Formula  Space group  System  Theory  Result  lab value
3C-SiC  -  ε_biax = +1% in the (001) plane  DFT (PBEsol)  directional harmonic mean hole mass ⟨1/mh*⟩⁻¹ 0.483 m_0; strain-induced change in total energy 2.371 meV atom⁻¹; mean biaxial stress (tension positive) 4.150 GPa  unstrained SiC (3C, F-43m): hole mass = 0.45 m_e
rhombohedral Al4C3  R-3m  at 8 GPa  DFT (PBEsol)  cell length a 3.290 angstrom; c-axis length 24.60 angstrom; ρ 3.111 g/cm³; average nearest-neighbor distance ⟨dNN⟩ 1.937 angstrom; minimum distance from Al to its nearest neighbors 1.893 angstrom; distance from Al to its farthest first-shell neighbor 2.136 angstrom  Al4C3 (D71, R-3m) at ambient pressure: a = 3.33, c = 24.94 Å; Al4C3 (R-3m) at ambient pressure: density = 2.99 g/cm³ (theoretical density)
B32 LiAl  -  [110] axis strained by +2%, remaining dimensions unchanged  DFT (PBEsol)  electron-phonon coupling constant λ 0.284; conduction-electron mean free path at room temperature 12.60 nm  -
Mo  Im-3m  under 15 GPa  DFT (PBE)  mean density of states in a window of roughly ±0.2 eV centred on EF 0.606 states/eV per atom; mean magnitude of the group velocity on the Fermi surface 8.254 10⁵ m/s  -
WC-type NbN  -  under 3 GPa  PET-OMat-S (machine-learned potential)  V/N 11.0 Å³ per atom  NbN (P-6m2) at ambient pressure: volume = 10.44 Å³/atom (diffraction)
GaAl2As3  P3m1  -  DFT (PBEsol)  V/N 22.9 Å³ per atom  -
AgAl5  P2/m  -  DFT (PBEsol)  cell length a 4.776 angstrom; unit-cell edge length b 2.894 angstrom; c-axis length 7.077 angstrom; ρ 4.123 g/cm³; average nearest-neighbor distance ⟨dNN⟩ 2.786 angstrom; β (conventional cell) 91.13 deg  -
InBPSb  R3m  +3% (0001) biaxial strain, out-of-plane dimension fixed  DFT (PBEsol)  directional harmonic mean hole mass ⟨1/mh*⟩⁻¹ 0.115 m_0; strain-induced change in total energy 19.70 meV atom⁻¹; mean biaxial stress (tension positive) 4.750 GPa  -